Simulation summary

With hybrid DFT (HSE06), we obtain for GdVO4 in I41/amd (remark: without scattering by spins) an a-axis lattice thermal conductivity at room temperature (BTE, HSE06) of 7.07 W/(m·K), a HSE06 phonon thermal conductivity in the b direction at room temperature from Boltzmann transport theory of 7.07 W/(m·K), a lattice thermal conductivity along the c axis at room temperature (BTE, HSE06) of 8.94 W/(m·K), a HSE06-BTE average κ_lat at room temperature with no isotope scattering of 7.73 W/(m·K) and a lattice contribution to the thermal conductivity at room temperature, maximum over all directions (Boltzmann transport, HSE06) of 8.94 W/(m·K). As measured, it has a thermal conductivity of 8.5 W/(m K) (in the basal plane, 295 K, quasi-one-dimensional flash method) and a thermal conductivity of 9.5 W/(m K) (single crystal, along c, undoped, approximate literature average).
Calculations on Ti3GeO8 in Cmmm (gap: HSE06, wavelength: 589, thickness: 500) with r²SCAN+rVV10 with independent particles and HSE06's gap yield a difference in optical absorption threshold between polarizations of 0.41 eV, a linear absorption coefficient at a wavelength of 589 nm of 0.00 per μm, a photovoltaic efficiency limit for an absorber thickness of 500 nm of 0.6 %, an electronic contribution to the relative permittivity at the independent-particle level of 5.45 and an Abbe value of 18.6.
Calculations on ilmenite CdTiO3 in R-3 with TASK yield a calculated difference between the minimum direct gap and the fundamental gap with the TASK functional of 0.06 eV.
With r²SCAN+rVV10, we obtain for NbPd2Te3 in P2_1/m an a-axis plasma energy ħω_p of 1.57 eV, a plasma frequency for light polarized along b of 3.22 eV, a Drude plasma frequency for E ∥ c of 1.36 eV and a largest principal plasma frequency of 3.22 eV.
With DFT (PBEsol), we obtain for cubic rhodium monosilicide in P2_13 a ΔE_f of -0.89 eV per atom. Experiment gives it a formation enthalpy of -122.17 kJ/mol.
Calculations on cubic lanthanum sesquioxide with fully quasi-harmonic phonons in HSE06 (with r²SCAN's k-mesh correction) yield an average linear thermal expansion coefficient at room temperature (HSE06, full QHA) of 8.2 ppm/°C. Experiment gives La2O3 (hexagonal, P-3m1) a linear thermal expansion coefficient of 11.9 10⁻⁶/K.
Calculations on SrZn2P2 in P-3m1 with r²SCAN+rVV10 yield a ΔE_f of -0.84 eV per atom.
Calculations on Tl2Mn2O7 in Fd-3m with DFT (r2SCAN) yield a visible light transmittance of a film 10 nm thick of 58 %, a −ε_1/ε_2 at 633 nm of 0.00, a 633 nm reflectivity of 30 % and a reflectance contrast between polarisations at 633 nm of 0 points.
Calculations on CrSi2-type tantalum digermanide with DFT (r2SCAN) yield an elastic shear modulus of 117 GPa and an elastic modulus (E) of 284 GPa.
With DFT (PBEsol), we obtain for Dy5AuTl4 in P4/mmm (remark: 4f moments left out) a magnetic moment of 0.00 μB/atom.
With r²SCAN+U, we obtain for a (01-12)-oriented PbNiF6 surface in R-3 a surface energy γ of 0.45 J m-2.
Calculations on magnesium orthogermanate in Pnma with r²SCAN+U yield a ΔE_f of -2.63 eV per atom.
With G0W0@r²SCAN, we obtain for GaAl2N3 in Cm a p-type Fermi surface complexity factor N_v*K* from G0W0 of 1.5, a G0W0 hole effective mass along the lightest direction of 1.55 m_0, a maximum directional hole effective mass (G₀W₀) of 3.27 m_0, an assured p-type complexity factor calculated with G0W0 of 1.5 and an assured hole DOS mass m_dh from single-shot GW of 2.58 m_0.
Calculations on ScHfSn in P4/nmm with r²SCAN, with independent particles yield a film extinction coefficient at 365 nm of 1.93 and an index of refraction of the film at 365 nm of 2.17.
With DFT (r2SCAN), we obtain for KMn4Se8 in R-3m (remark: without scattering by electrons or spins; metallic, and in good metals electrons carry most of the heat; the lattice part leaves out scattering by electrons, so may be too high) a κ_lat along the a axis at room temperature from the phonon Boltzmann equation in r2SCAN of 2.71 W/(m·K), a b-axis lattice thermal conductivity at room temperature from the Boltzmann transport equation with r2SCAN of 2.71 W/(m·K), a c-axis lattice thermal conductivity at room temperature from the Boltzmann transport equation with r2SCAN of 0.22 W/(m·K), an isotopically pure average lattice thermal conductivity at room temperature (r2SCAN, BTE) of 1.89 W/(m·K) and a LTC in the direction of easiest heat flow at room temperature from the phonon Boltzmann equation at the r2SCAN level of 2.71 W/(m·K).
With derived from displacements and Berry phases for the dielectric response (r²SCAN+U), we obtain for Ni5ZrO4(BO3)2 in Pmc2_1 a mean wavenumber of the polar vibrational modes of 205 cm⁻¹.